formula & space group & system & method & remark & result & measured \\
\hline
tetragonal YLa$_{6}$S$_{8}$ & I4/mmm & neutral S vacancy defect (5-fold site), 30-atom cell & BEEF-vdW & - & DOS within ~0.4 eV of E$_{F}$ 0.608 states/eV per atom & - \\
cubic TiMg$_{7}$H$_{16}$ & Fm-3m & - & DFT-PBEsol & - & DOS within ~0.4 eV of E$_{F}$ 0.126 states/eV per atom; maximum site-projected spin moment 0.728 μB & - \\
MnFeB2 & I41md & - & DFT-r2SCAN & - & total magnetic moment per atom 0.98 μ_B/atom & MnFeB2 (alloy, Pnma): saturation moment per atom 0.6816 μB (magnetometry) \\
rhombohedral BiLa$_{6}$O$_{12}$ & R-3 & Cl substituting for O (next to 1 Bi), 1 in 24 & DFT (LDA) & - & DOS within ~0.4 eV of E$_{F}$ 0.673 states/eV per atom & - \\
BaP3 & C2/m & - & B3PW91 & - & average volume per atom 24.9 Å3/atom & - \\
tetragonal ZnIr$_{4}$Ca$_{2}$Ge$_{3}$ & P-4m2 & neutral Ge on the Ir site (site 2 of 3), 30-atom cell, from the pure elements & BEEF-vdW & doubtful: it includes the strain energy of another functional's geometry & formation energy 2.13 eV & - \\
cubic GaRbCs$_{2}$F$_{6}$ & Fm-3m & (110) surface plane, 9.7 Å film & DFT-HSE06 & - & electron affinity χ 1.56 eV & - \\
CsSn2Br5 & I4/mcm & - & DFT-r2SCAN & - & average volume per atom 35.9 Å3/atom & volume 34.36 Å³/atom (diffraction) \\
monoclinic MnGeCl$_{4}$ & C2/m & sheet, 1 layer & MS0 & - & maximum site-projected spin moment 4.555 μB & - \\
MnSnS4 & P2/m & sheet, 3 layers & DFT (LDA) & - & electron work function 6.33 eV & - \\
TiNiSb & F-43m & (110) surface, 10.4 Å film & DFT-HSE06 & doubtful: it includes the strain energy of another functional's geometry & γ$_{surf}$ 1.20 J m-2 & - \\
tetragonal Ir$_{2}$LaMg$_{4}$ & P4$_{2}$/mnm & (100) surface plane, 8.4 Å film & vdW-DF & - & DOS within ~0.2 eV of E$_{F}$ 0.324 states/eV per atom & - \\
W2B3 & Imm2 & (100) surface, 12.1 Å film & DFT-HSE06 & - & theoretical energy gap 0.00 eV & - \\
triclinic Zn$_{7}$Mg$_{5}$Ge$_{6}$O$_{24}$ & P1 & - & SevenNet-l3i5 (machine-learned potential) & - & average volume per atom 13.9 Å3/atom & - \\
tetragonal Zn$_{3}$PtBa & I4mm & neutral Pt vacancy defect, 25-atom cell & DFT-r2SCAN & - & DOS within ~0.4 eV of E$_{F}$ 0.504 states/eV per atom & - \\
orthorhombic CoHfSi & Pnma & (010) surface plane, 7.6 Å film & r2SCAN+rVV10 & - & γ$_{surf}$ 2.95 J m-2 & - \\
monoclinic Ni$_{5}$Fe$_{3}$Mn$_{2}$ & P2/m & neutral Mn on the Ni site (site 3 of 3), 30-atom cell & DFT-r2SCAN & doubtful: the cells may be in different spin or electronic states, so their differences needn't come from the stated change & DOS within ~0.4 eV of E$_{F}$ 0.662 states/eV per atom & - \\
monoclinic CrF$_{5}$ & C2/c & - & r2SCAN+rVV10 & - & unit cell dimension a 9.217 Å; length of lattice vector b 4.768 Å; c lattice constant 6.980 Å & - \\
tetragonal ordered Cd$_{0.5}$Hg$_{0.5}$Se$_{0.5}$Te$_{0.5}$ & P-4m2 & S substituting for Te (next to 4 Hg), 1 in 8 & DFT-r2SCAN & - & unit cell dimension a 4.483 Å; c lattice constant 12.57 Å; doped-site bond distance d$_{avg}$, averaged over the 4 nearest neighbours 2.598 Å; per-atom volume change ΔV/V$_{0}$ -1.968 % & - \\
tetragonal Al$_{2}$NiRu$_{2}$Ti & P4mm & - & DFT-HSE06 & - & DOS within ~0.4 eV of E$_{F}$ 0.261 states/eV per atom & - \\
V3B2 & P4/mbm & Au substituting for V (12-fold site), 1 in 18 & DFT-r2SCAN & - & DOS within ~0.4 eV of E$_{F}$ 0.408 states/eV per atom & - \\
Ga2S3 & I41md & - & SevenNet-0 (machine-learned potential) & - & formation enthalpy -0.66 eV atom⁻¹ & Ga2S3 (Cc): formation enthalpy -122.8 kcal/mol (298 K) \\
Bi3Te4 & R-3m & - & DFT (LDA) & doubtful & DOS within ~0.2 eV of E$_{F}$ 0.464 states/eV per atom & - \\
hexagonal Fe$_{2}$Yb & P6$_{3}$/mmc & Co substituting for Fe (site 1 of 2), 12.5% Co & AM05 & 4f moments left out & DOS within ~0.4 eV of E$_{F}$ 1.198 states/eV per atom; spin polarization near the Fermi level -33.36 %; total spin moment m$_{s}$ of the cell 13.76 μB; maximum site-projected spin moment 1.894 μB & - \\
InGaSe3 & P21/m & sheet, 3 layers & DFT (LDA) & doubtful & ionization potential 5.74 eV & - \\
rhombohedral SnPbO$_{3}$ & R-3c & (11-20) surface plane, 5.8 Å film & DFT-PBEsol & - & ionization potential 4.85 eV & - \\
monoclinic Pt$_{6}$Rh$_{2}$Ru & C2/m & (010) surface plane, 7.7 Å film & DFT-r2SCAN & - & nearest-neighbor distance averaged over all atoms 2.674 Å; separation of the film's two opposite outermost atomic planes 5.786 Å; minimum atomic pair distance r$_{min}$ 2.645 Å & - \\
EuPO4 & P21/c & neutral O vacancy (site 2 of 4), 24-atom cell & DFT-r2SCAN & - & DOS within ~0.4 eV of E$_{F}$ 0.300 states/eV per atom; spin polarization near the Fermi level 100 %; total spin moment m$_{s}$ of the cell 26 μB; maximum site-projected spin moment 6.275 μB & - \\
orthorhombic AlAu$_{4}$Pd & Amm2 & (010) surface plane, 4.0 Å film & N12 & - & electron work function 4.60 eV & - \\
Ni3Ga2Al & P-3m1 & Zn substituting for Ga, 1 in 12 & DFT-r2SCAN & - & unit cell dimension a 4.056 Å; c lattice constant 4.981 Å; doped-site bond distance d$_{avg}$, averaged over the 8 nearest neighbours 2.517 Å; per-atom volume change ΔV/V$_{0}$ -0.144 % & - \\
tetragonal TlNaO$_{2}$ & I4$_{1}$/amd & (101) surface plane, 8.5 Å film & DFT-PBEsol & - & electron affinity χ 3.68 eV & - \\
monoclinic ordered In$_{0.6}$Ga$_{0.4}$As$_{0.8}$Sb$_{0.2}$ & Cm & neutral Ga on the In site (site 2 of 3), 30-atom cell & DFT-r2SCAN & - & mean outward displacement of first-shell atoms from the defect site -0.137 Å; displacement d$_{max}$ of the most displaced host atom 0.142 Å & - \\